First-principles data

HSE06@PBE run on GaAlO3 (R-3, rhombohedral), (10-11) surface, 16.1 Å film finished: calculated minimum direct band gap = 4.604 eV [measured: GaAlO3 (alloy, R-3c): band gap = 6.45 eV (film, XPS energy-loss onset)]
HSE06@PBE run on In2GaP3 (Imm2, orthorhombic), (100) surface, 4.0 Å film finished: calculated minimum direct band gap = 2.561 eV
PBE0@PBE run on matlockite-type BaFCl (P4/nmm), (100) surface, 8.7 Å film finished: calculated minimum direct band gap = 7.017 eV
PBE0@PBE run on LaNbO4 (I41/a), (001) surface, 5.9 Å film finished: calculated minimum direct band gap = 7.069 eV [measured: bulk LaNbO4 (monoclinic fergusonite, C2/c): band gap = 4.35 eV (powder, UV-vis diffuse reflectance)]
PBE run on baddeleyite TiO2 finished: calculated minimum direct band gap = 2.293 eV [measured: TiO2 (anatase, I41/amd): smallest direct gap = 3.98 eV (experiment quoted from earlier work)]
PBEsol run on Sc2GaN3, (10-10)-cut slab, about 8 Å thick ({211} on the underlying cubic axes) finished: calculated minimum direct band gap = 0.916 eV
PBE run on CdZnSSe (R3m), (11-20) surface, 6.1 Å film finished: calculated minimum direct band gap = 1.782 eV [measured: Cd0.5Zn0.5S0.5Se0.5 (wurtzite, P63mc): band gap = 2.43 eV (film, 300 K, optical transmission)]
HSE06@PBE run on ZrO2 (P42/nmc), (100) surface, 14.3 Å film (remark: doubtful: the cells may differ in a second way, such as a distortion that only some of them made, so their differences needn't come from the stated change) finished: calculated minimum direct band gap = 5.477 eV [measured: ZrO2 (tetragonal, P42/nmc): smallest direct gap = 5.87 eV (film, nanostructure, 5 nm layers in Al2O3 nanolaminate, Al2O3 absorption subtracted, optical transmission and reflection)]